monoclinic Ba3CaO5Sr in Cm, #8 / HSE06 / computed band gap 3.7 eV
orthorhombic Al2AsIn2PSb2 in Pmm2, #25 / r2SCAN+D4 / computed band gap 0.6 eV
tetragonal GeYZn2 in P4/mmm, #123, +2.4% biaxial strain in the (001) plane, other dimensions held / SCAN+rVV10 / computed band gap 0.0 eV
trigonal PdSeTe in P3m1, #156 / optB86b-vdW / computed band gap 0.0 eV
CsICl6 in R-3m / r2SCAN / computed band gap 2.4 eV
rhombohedral PdPt2Sb2 in R-3m, #166, +2% uniaxial strain along [1-100] / r2SCAN / computed band gap 0.0 eV
trigonal AlGa2PSb2 in P3m1, #156 / HSE06 / computed band gap 0.8 eV
orthorhombic MoO4W in Cmmm, #65, -2.25% uniaxial strain along [001], other dimensions held / HSE06 / computed band gap 0.0 eV
rhombohedral InO3Sc in R-3, #148 / evGW0@PBEsol / computed band gap 4.9 eV
trigonal AlAsIn2Sb2 in P3m1, #156, -1% biaxial strain in the (0001) plane / HSE06 / computed band gap 0.2 eV
TiPdAu in I4mm, -1.5% biaxial strain in the (110) plane / SCAN / computed band gap 0.0 eV
tetragonal CSiTi2 in P4/mmm, #123, -1% uniaxial strain along [100] / HSE06 / computed band gap 0.0 eV
monoclinic Al2As2InP in Cm, #8 / revTPSS / computed band gap 1.3 eV
Cd3SeTe2 in P63mc / GW (G0W0 from r2SCAN) / computed band gap 1.3 eV
Heusler Ga2LiRh / HSE06 / computed band gap 0.0 eV; vs experiment: band gap 0 eV (a metal, no gap)
LaLuS3 in Pnma / r2SCAN / computed band gap 2.6 eV